Computed values

* kesterite Cu2ZnSnSe4 (I-4), -3% uniaxial strain along [001]: PBE mean atomic volume 23.8 Å³ per atom; vs experimental value: unstrained Cu2ZnSnSe4 (I-42m): volume 22.93 Å³/atom (diffraction)
* TaNbAl6 (P4/mmm): PBEsol mean atomic volume 15.6 Å³ per atom
* Sr2HfRuO6 (P4/mmm, tetragonal): PBEsol mean atomic volume 12.8 Å³ per atom
* fcc Mo: PBEsol mean atomic volume 15.6 Å³ per atom; vs experimental value: Mo (Im-3m): volume 15.58 Å³/atom (diffraction)
* Ruddlesden-Popper Sr2TiO4 (I4/mmm, tetragonal): LAK mean atomic volume 14.0 Å³ per atom; vs experimental value: volume 13.58 Å³/atom (diffraction)
* Ti2Sn3O10 (Cmm2, orthorhombic): PBE mean atomic volume 11.8 Å³ per atom
* CrMnSe2 (P4/mmm): LDA mean atomic volume 16.8 Å³ per atom
* NaTaSe3 (R3c, rhombohedral): LDA mean atomic volume 23.2 Å³ per atom